Calculated properties

| Formula | Symmetry | System | Theory | Result | experiment |
|---|---|---|---|---|---|
| V₃SiN | Cmcm, #63 | - | r2SCAN | energy of formation -0.90 eV/atom | - |
| Sc3Pd5 | Cmmm | - | r2SCAN | shear modulus 27 GPa; Young's modulus 77 GPa | - |
| Tl₂Cu₂ZrTe₄ | C222, #21 | - | AMSET without the carriers' screening of phonons (r2SCAN's bands fitted to HSE06's, with spin-orbit coupling) | share of polar phonons in the pure crystal's scattering of electrons at 900 K 97 %; ratio of the best axis's peak power factor with electrons at 900 K by AMSET to the worst axis's at that doping 1.8; peak power factor with electrons at 900 K by AMSET along the best axis 9.0 μW/(cm K²); conductivity with 10¹⁹ electrons per cm³ at 900 K by AMSET 11 S/cm; mobility with 10¹⁹ electrons per cm³ at 900 K by AMSET 7 cm²/(V s) | - |
| GeSe | Cmcm | - | r2SCAN+rVV10 | bulk modulus 29 GPa | GeSe (Pnma): bulk modulus 37.9 GPa |
| W2SbAs3O12 | Pm | - | derived from AMSET without the carriers' screening of phonons (r2SCAN's bands fitted to HSE06's, with spin-orbit coupling), and from the phonons' Boltzmann equation (r2SCAN) | peak figure of merit with electrons at 900 K for the lattice scaled from 300 K 0.101 | - |
| CoPd₅ | C2/m, #12 | - | r2SCAN | energy of formation -0.01 eV/atom | - |
| double perovskite Ba₂InNbO₆ | - | - | r2SCANh | electronic permittivity 4.33; lowest optical vibration at Γ 74 cm⁻¹; highest vibration at Γ, with the longitudinal shift 813 cm⁻¹ | - |
| LiBi | Fm3̄m, #225 | - | r2SCAN+rVV10 | volume 23.4 Å³/atom | - |
| PtB | R3̄m, #166 | - | Eliashberg theory (on r2SCAN's linear response, with PBEsol's spin-orbit correction) | Sommerfeld coefficient γ in r2SCAN, with any correction for spin-orbit coupling 0.90 mJ/(mol K²); superconducting temperature by anisotropic Eliashberg theory in r2SCAN, with any correction for spin-orbit coupling 0.0 K; electron-phonon coupling λ 0.24; superconducting temperature by isotropic Eliashberg theory in r2SCAN, with any correction for spin-orbit coupling 0.0 K; product of λ and the phonons' mean square energy in r2SCAN, with any correction for spin-orbit coupling 193 meV²; logarithmic mean energy of the phonons that couple 13.0 meV | - |
| (0001)-oriented CaNb₂N₃ surface | P6₃/mcm, #193 | - | r2SCAN | surface energy 2.07 J/m2 | - |
| (110)-oriented La₃GaSe₆ surface | Cmc2₁, #36 | - | r2SCAN+rVV10 | surface energy 0.61 J/m2 | - |
| (001)-oriented ThCr2Si2-type YIr₂Si₂ surface | - | - | r2SCAN | surface energy 1.69 J/m2 | - |
| Ba₅Mo₂N₇ | P1̄, #2 | - | r2SCAN | bulk modulus 62 GPa | - |
| Zn₂GeO₄ | R3̄, #148 | - | r2SCAN | density 4.78 g/cm³; energy above competing phases 8 meV/atom; cohesive energy 4.34 eV/atom | density 4.82 g/cm³ (hexagonal) |
| Ca₃Al₂P₄ | C2/c, #15 | - | HSE06 | complexity factor of the holes in HSE06 1.3; hole mass in HSE06, in the lightest direction 0.21 mₑ; hole mass in HSE06, in the heaviest direction 1.03 mₑ; least vertical distance from the holes' band to the next, near its edge, in HSE06 0.41 eV; assured complexity factor of the holes in HSE06 1.3; assured density-of-states mass of the holes in HSE06 0.49 mₑ | - |
| AgHg₂AlS₄ | I4̄2m, #121 | - | HSE06 | theoretical band gap 1.58 eV | - |
| SrSn3S4 | Pm | - | full matrix elements in PBEsol, on HSE06's bands | hole mobility from full matrix elements 79 cm²/(V s) | - |
| TbHoFe4 | F-43m | - | r2SCAN+DMFT at 600 K with a fixed double counting, paramagnetic, with an assumed rate for phonons | resistivity at 600 K by DMFT 112 μΩ cm | - |
| W₂B | I4/m, #87 | - | PBEsol | volume 12.1 Å³/atom | W2B (I4/mcm): volume 12.26 Å³/atom (diffraction) |
| Hf4NiP | P4/mcc | - | G0W0@r2SCAN | lifetime of electrons at 2 eV by G0W0 4.9 fs; inelastic mean free path of electrons at 2 eV by G0W0 1.8 nm; inelastic mean free path of electrons at 5 eV by G0W0 0.5 nm; lifetime of holes at 2 eV by G0W0 4.3 fs; inelastic mean free path of holes at 2 eV by G0W0 0.7 nm | - |
| Ag2BeGeSe4 | I-4 | - | HSE06 | theoretical least direct gap 1.73 eV; theoretical band gap with spin-orbit coupling 1.67 eV | - |
| MgSc2Te4 | C2/m | - | r2SCAN+rVV10 | volume 29.0 Å³/atom | - |
| LaPd5 | P6/mmm | (10-11) surface | r2SCAN | surface energy 1.51 J/m2 | - |
| Ag₃PS₄ | Pmn2₁, #31 | - | MPB, on r2SCAN with the gap of HSE06 | least pitch of two waveguides at 1550 nm 1609 nm | - |
| Sc2Zr5O13 | P1 | - | r2SCAN | largest coupling of a shear thickness vibration 3.4 %; largest transverse coefficient e31,f of a clamped film 1.07 C/m²; largest harvesting figure e31,f²/ε 3.9 GPa | - |
| Hg5Te4S | R3m | - | r2SCAN+rVV10 | transmittance of daylight through a film 10 nm thick 38 %; plasmonic quality −ε1/ε2 at 1064 nm 0.00; reflectance at 1064 nm 32 %; contrast of the reflectance between polarisations at 1064 nm 0 points | - |
| Y₄TeS₂ | R3̄m, #166 | - | r2SCAN+rVV10 | energy of formation -1.74 eV/atom | - |
| Pd2HfIn | Fm-3m | - | LDA | density 12.56 g/cm³; energy above competing phases -15 meV/atom; states at Fermi level 0.57 per eV per atom | - |
| RhSbS | P2₁3, #198 | - | DD-r2SCANH with spin-orbit coupling | excess of the least direct gap over the band gap by DD-r2SCANH 0.30 eV | - |
| Mg₄Rh₇As₆ | Im3̄m, #229 | - | r2SCAN | width of the hyperbolic range of photon energy 0.00 eV; least plasma energy over polarisations 2.57 eV; ratio of the second-greatest to the greatest of the three principal plasma energies 1; contrast of the reflectance between polarisations at 633 nm 0 points | - |
| HfSeI | Pmmn, #59 | - | rev-vdW-DF2 | density 7.64 g/cm³; energy above competing phases 11 meV/atom; states at Fermi level 0.34 per eV per atom | - |
| ZnSn(BO₃)₂ | R3̄, #148 | - | HSE06 | theoretical least direct gap 5.58 eV; theoretical band gap with spin-orbit coupling 5.17 eV; density 5.18 g/cm³; energy above competing phases 32 meV/atom | - |